Computed values

lanthanum disilicate (La2Si2O7) (C2/m) by HSE → average volume per atom 14.7 Å^3/atom [measured: La2Si2O7 (P-1): volume 13.17 Å³/atom (diffraction)]
Li2YO6I (R-3) by SevenNet-l3i5 (machine-learned potential) → incompressibility 110 GPa
InAlN2 (Pmn21), neutral N vacancy (site 3 of 4), 32-atom cell by r²SCAN (remark: doubtful: the moment doesn't fit the electron count, so bands are partly filled on this k-mesh) → total spin moment per cell 0.625 Bohr magnetons, maximum local spin moment 0.028 Bohr magnetons
Sc4RuZn (P4/mmm) by SevenNet-0 (machine-learned potential) (remark: doubtful: it relaxed to a cell whose proportions differ from the given one's by over 8%) → softest optical mode frequency at q = 0 (negative if unstable) 38.26 cm⁻¹
ZrTiMo2C4 (C2/m), (010) surface plane, 6.2 Å slab by HISS → electronic density of states near the Fermi level (within about 0.2 eV) 0.337 states/eV per atom
silver antimony sulfide (AgSbS2) (P-1), neutral Ag-on-S antisite defect (next to 2 Ag and 1 Sb), 32-atom cell, chemical potentials of the pure elements by GGA-PBEsol → E_f 2.16 eV
Fe6BGe2 (P-62m), Pb substitutional on Ge, site fraction 1/6 by GGA-PBEsol → substitution energy 2.79 eV
LaY3Sb3Bi (Immm) by r²SCAN → E_f -1.36 eV per atom
Sr2MgBi2 (Cmc21), (110) surface plane, 14.1 Å slab by r²SCAN → computed minimum direct band gap 0.754 eV
Co3Ni3Cu (P63/m) by GGA-PBEsol → E_f 0.06 eV per atom
tin telluride (SnTe) (Pnma) by MS1 → electronic density of states near the Fermi level (within about 0.4 eV) 0.091 states/eV per atom
TiFe2Ga (Fm-3m) by PBEsol+SOC → electronic density of states near the Fermi level (within about 0.2 eV) 0.909 states/eV per atom, maximum local spin moment 0.665 Bohr magnetons, largest magnitude of the atomic orbital moment μ_L 0.042 Bohr magnetons
ScTaN2 (P63/mmc), (11-20) surface plane, 6.1 Å slab by GGA-PBEsol → surface formation energy 3.11 J/m^2
Ni3Au2CuSn6 (P-31m), (10-10) surface plane, 18.3 Å slab by r2SCAN+rVV10 → WF 4.69 eV
Hg2Zn8S2Te3Se5 (C2) by r²SCAN → E_f -0.64 eV per atom
TaNb2Mo5 (I4/mmm) by GGA-PBEsol → c33 440.9 GPa, c44 85.44 GPa, Poisson's ratio ν_H in the Hill approximation 0.315, longitudinal sound velocity v_l (polycrystalline) 5.948 km s⁻¹, speed of sound (shear waves, polycrystal) 3.094 km s⁻¹, Debye temperature from elastic wave velocities 408.6 K